* Cu3Ta4O12 (Im-3, cubic): r²SCAN+U (remark: the magnetic order is undecided) largest atomic moment 0.27 μB, magnetisation 0.05 T, size of the spin polarisation at Fermi level 100 %, lead of parallel spins over the best other order 1 meV per magnetic atom
* NaBiTi2O6 (Pmc21, orthorhombic): r²SCAN+U energy of formation -2.66 eV per atom
* HfSi3S8 (P21, monoclinic): r²SCAN+rVV10 net moment 0.00 μB per atom
* FeGa2S4 (I-4, tetragonal), neutral Ga monovacancy: DFT-r2SCAN change of the net moment by a vacancy 0.11 μB
* BaHf15O31 (P1, triclinic): DFT-r2SCAN density 9.72 g/cm³, energy above competing phases 91 meV/atom, cohesive energy 7.64 eV/atom
* Ti4GeSi7 (P-1, triclinic): DFT-r2SCAN surface energy of the lowest termination of the easiest face 1.31 J/m², work function of the lowest termination of the easiest face 4.17 eV, share of Si in the easiest face as seen from above 2 %
* Zr2O2SeS (P4/nmm, tetragonal): r²SCAN+rVV10 bulk modulus 79 GPa
* hexagonal Ni2P: DFT-r2SCAN shear modulus 42 GPa, Young's modulus 119 GPa
* Cd2NbSbO7 (P4122, tetragonal): DFT-r2SCAN energy of formation -1.96 eV per atom
* KNd2CuS4 (Cmcm, orthorhombic): DFT-r2SCAN bulk modulus 52 GPa
* CsKAgNbS4 (I-4, tetragonal): r²SCAN+rVV10 density-of-states mass of the electrons 0.76 mₑ, density-of-states mass of the holes 3.64 mₑ, electrons' least distance to the next band, among the states near their edge 0.54 eV, electron mass in the lightest direction 0.62 mₑ, electron mass in the heaviest direction 0.91 mₑ, distance from the electrons' edge to the other spin's 0.00 eV
* TaMo2Te5I (Pmmn, orthorhombic): r²SCAN+rVV10 (remark: with spin-orbit coupling) energy above competing phases 43 meV/atom
* Ti2W11Al5 (P2/m, monoclinic): DFT-r2SCAN density 13.18 g/cm³, energy above competing phases 170 meV/atom, cohesive energy 6.39 eV/atom, states at Fermi level 0.71 per eV per atom
* zinc-blende CdTe, interstitial H: r²SCAN+rVV10 binding energy of one added H atom -2.19 eV, change of the cell's net moment with one H atom added 0.00 μB
* KTi6Ru6Al2Bi2 (P-4m2, tetragonal): DFT-r2SCAN density 7.50 g/cm³, energy above competing phases 43 meV/atom, cohesive energy 5.31 eV/atom, states at Fermi level 0.36 per eV per atom
* CsZr3Bi5 (P6/mmm, hexagonal): r²SCAN+rVV10 net moment 0.00 μB per atom
* Mg2ZnO3 (C2/c): r²SCAN+rVV10 net moment 0.00 μB per atom
* KNbO3 (R3m, rhombohedral): DFT-HSE06 volume 29.4 Å³ per atom [expt.: KNbO3 (P4mm): volume 12.98 Å³/atom (diffraction)]
* Mg2BeZn3P4 (P-3m1, trigonal), (0001)-oriented surface: DFT-r2SCAN surface energy 0.53 J/m²
* MgCu2-type SrAl2 (Fd-3m, cubic): DFT-r2SCAN bulk modulus 52 GPa
* LiZnSiO3(OH) (P21, monoclinic): r²SCAN+D4 bulk modulus 96 GPa
* Zr2Pb (P63/mmc, hexagonal): DFT-r2SCAN density 9.43 g/cm³, energy above competing phases 32 meV/atom, cohesive energy 5.04 eV/atom, states at Fermi level 0.33 per eV per atom
* B1 AgCl: rev-vdW-DF2 volume 21.2 Å³ per atom [expt.: volume 21.33 Å³/atom (diffraction)]
* Zn3Si8N10 (P21/m): DFT-HSE06 theoretical band gap 1.86 eV
* KPt5 (P6/mmm, hexagonal), (11-20)-oriented surface: DFT-r2SCAN surface energy 1.33 J/m²
* MoTeSe (P321, trigonal): rev-vdW-DF2 energy of formation -0.42 eV per atom
* ScNiAl (Imma, orthorhombic), (301)-oriented surface, spin-restricted: DFT-r2SCAN surface energy 1.75 J/m²
* ZnCl2 (P-3m1, trigonal), Cl monovacancy: the study of a defect in DD-RSH-CAM (with r²SCAN+rVV10's lattice and size correction) anion vacancy's donor level below the conduction-band bottom, by DD-RSH-CAM 2.46 eV, defect's acceptor level by DD-RSH-CAM, above the valence-band top 5.15 eV, defect's deepest level by DD-RSH-CAM, from the nearer band edge 2.46 eV
* Pd6Ge2Te (P-62m, hexagonal): r²SCAN+rVV10 density 10.64 g/cm³, energy above competing phases 95 meV/atom, cohesive energy 4.53 eV/atom, states at Fermi level 0.33 per eV per atom
* Ti3NbTc4 (I4/mmm, tetragonal): DFT-r2SCAN net moment 0.00 μB per atom
* BiCuO2 (P21/m, monoclinic): r²SCAN+U+rVV10 shear modulus 23 GPa, Young's modulus 59 GPa
* LiMg3VSi3P8 (P-4, tetragonal): DFT-r2SCAN volume 20.8 Å³ per atom